Computed values

| Formula | Symmetry | System | Functional | Remark | Theoretical E_g [eV] | measured |
|---|---|---|---|---|---|---|
| beta-LiGaO2 | - | with r2SCAN cell and atomic positions | DD-RSH-CAM with spin-orbit coupling | - | 7.2 | band gap 5.6 eV (orthorhombic) |
| Li2In2GeS6 | Cc, No. 9 | with r2SCAN cell and atomic positions | LC-ωPBE | - | 8.1 | band gap 3.45 eV (powder) |
| Na2Ti2As2O | I4/mmm | - | vdW-DF-cx | - | 0.0 | - |
| BiTeCl | P6_3mc, No. 186 | - | AM05 | it relaxed far from the starting structure | 1.8 | band gap 0.77 eV (an absorption edge that doping may raise slightly, at 5 K, by infrared transmission, on thin flakes) |
| B1 CeN | - | - | revTPSS | - | 0.0 | band gap 0 eV (a metal, no gap) |
| cesium mercury iodide (Cs2Hg3I8) | Cm, No. 8 | at the r2SCAN+rVV10 geometry | QSGW with the vertex | - | 3.5 | - |
| beta-SrCN2 | - | with r2SCAN cell and atomic positions | DD-RSH-CAM with spin-orbit coupling | - | 6.0 | - |
| orthoferrite SmFeO3 | - | r2SCAN+U relaxed structure | LAK | 4f levels left out | 2.1 | optical gap 2.06 eV |
| In2BP3O12 | P6_3/m, No. 176 | with r2SCAN cell and atomic positions | G₀W₀@r²SCAN, plus r²SCAN's shift by spin-orbit coupling | - | 7.5 | - |
| zirconium chloride (ZrCl3) | P6_3/mcm, No. 193 | - | vdW-DF2 | - | 0.0 | - |
| potassium gold tin sulfide (K2Au2SnS4) | P-1, No. 2 | at the r2SCAN+rVV10 geometry | G₀W₀@HSE06 | - | 3.5 | band gap 2.78 eV |
| BiO(IO3) | Pca21 | on the r2SCAN+rVV10 structure | HISS | - | 4.1 | optical gap 3.2 eV (powder, indirect, hydrothermal 24 h, 30 nm crystallites, diffuse reflectance Tauc plot) |
| calomel (HgCl) | - | - | r²SCANh | - | 3.6 | band gap 3.5 eV |
| Pb2(VO)3(SeO3)5 | Pnma, No. 62 | - | r²SCAN0 | - | 5.2 | Pb2(VO)3(SeO3)5 (orthorhombic): band gap 3.14 eV |
| molybdenum iodide (MoI2) | Cmce, No. 64 | - | r²SCAN+U+rVV10, corrected for spin-orbit coupling | - | 1.9 | - |
| Tl3VS4 | I-43m | - | rVV10 | - | 1.9 | optical gap 1.8 eV (optical transmittance edge) |
| cesium arsenide (Cs3As) | P6_3cm, No. 185 | - | HSE06+D3 | - | 0.8 | - |
| titanium sulfide (TiS3) | P2_1/m, No. 11 | - | PBE0 | - | 1.7 | band gap 0.9 eV (77 K, photocurrent spectroscopy) |
| Sm2Ti2O5S2 | I4/mmm, No. 139 | - | vdW-DF2 | 4f levels left out | 0.8 | band gap 2.13 eV |
| half-Heusler HoNiSb | - | with r2SCAN cell and atomic positions | DD-RSH-CAM | 4f levels left out | 0.2 | band gap 0.15 eV (thermal activation gap) |
| BaCuSF | P4/nmm | - | BEEF-vdW | - | 1.8 | band gap 3.2 eV (298 K, bulk sample, undoped) |
| europium indium phosphide (Eu3In2P4) | Pnnm, No. 58 | - | PBE+D3 | - | 0.0 | band gap 0.5 eV (approximate, from ln rho = Eg/2kT fit over 130-300 K, resistivity vs temperature) |
| wurtzite-derived ZnSiN2 | - | with r2SCAN cell and atomic positions | G₀W₀@HSE06 | - | 5.6 | - |
| LaOBr | P4/nmm | on the r2SCAN structure | CAM-B3LYP | - | 8.4 | optical gap 5.35 eV (powder, diffuse reflectance edge) |
| TmFeO3 | Pnma | - | PBE0 | 4f levels left out | 4.4 | - |
| Rb2CO3 | P21/c | - | PBE0 | - | 5.7 | - |
| alpha-Zn3P2 | P4_2/nmc, No. 137 | with r2SCAN cell and atomic positions | PBE0 | - | 1.8 | band gap 1.5 eV (tetragonal, direct) |
| lead copper oxide (PbCu2O2) | C2/c, No. 15 | - | SCAN | - | 0.7 | band gap 1.7 eV (powder, optical measurement) |
| FePS3 | C2/m, No. 12 | - | B3LYP | it relaxed far from the starting structure | 2.9 | - |
| gallium bromide (GaBr3) | P2_1/c, No. 14 | - | vdW-DF3-opt2 | - | 2.8 | - |
| copper cadmium titanium oxide (Cu3CdTi4O12) | Im-3, No. 204 | - | HSE06+D3 | - | 3.3 | - |
| berthierite (FeSb2S4) | Pnma, No. 62 | - | PBE+D3 | - | 0.1 | - |